How well do first-principles methods describe PrCo2Ga (Pmma)?

Volume: calculated: r2SCAN 18.03 Å³/atom | experiment: 17.41 Å³/atom (diffraction)